Compound	Symmetry	System	experiment	Method	Remark	Result
ε-indium(II) selenide	-	biaxially strained by -1% in the (0001) plane	unstrained InSe (P-6m2): band gap = 1.31 eV (4 K, near-band-edge photoluminescence peak)	B3PW91	-	theoretical band gap 1.55 eV
CdI2-type nickel(IV) oxide	-	biaxially strained by +0.75% in the (0001) plane	-	r2SCAN+rVV10	without LO-TO splitting	maximum zone-center phonon frequency (no LO-TO splitting) 674 cm^-1
cubic Na4Br3Cl	Pm-3m, #221	biaxially strained by +2% in the (001) plane	-	optB88-vdW	-	orientationally averaged effective hole mass (harmonic average) 1.106 mₑ; energy difference ΔE with respect to the unstrained lattice 3.378 meV per atom; average in-plane stress (tensile positive) 0.993 GPa
Ba2SrV6O18	C222	-	-	PBE+U	-	V/N 16.2 A^3/atom
MoSTe	-	sheet, +1% uniaxial strain along a shortest lattice vector	-	PBEsol+D3(BJ)	-	energy difference ΔE with respect to the unstrained lattice 1.106 meV per atom; uniaxial stress as force per unit width (positive for tension) 1.125 N/m
B2 RhAl	-	-	-	DFT (PBEsol)	-	transverse acoustic velocity vT in polycrystalline form 3.491 km s⁻¹; Debye characteristic temperature from elastic data 491.9 K
trigonal Zn3CdS2Se2	P3m1, #156	at p = 6 GPa	-	DFT (PBE)	-	lowest zone-centre optic mode frequency (negative when imaginary) 26.15 cm^-1
B2 NiMn	-	biaxially strained by +1.2% in the (110) plane	unstrained NiMn (Pm-3m): volume = 13.23 Å³/atom (diffraction)	MEAM (force field)	not the ground state	V/N 11.8 A^3/atom
rhombohedral SnNi4Si3	R3, #146	-	-	DFT (r2SCAN)	-	heat of formation -0.18 eV per atom
monoclinic Ge3SnO8	C2/m, #12	-	-	DFT (r2SCAN)	-	electron effective mass 0.24 mₑ
PbSnO2Te	I4mm	-	-	r2SCAN+rVV10	-	heat of formation -1.02 eV per atom
orthorhombic PtCoFe2	Pmmm, #47	constrained to the Fe2CoNi lattice	-	DFT (PBEsol)	-	net magnetization 1.29 μ_B/atom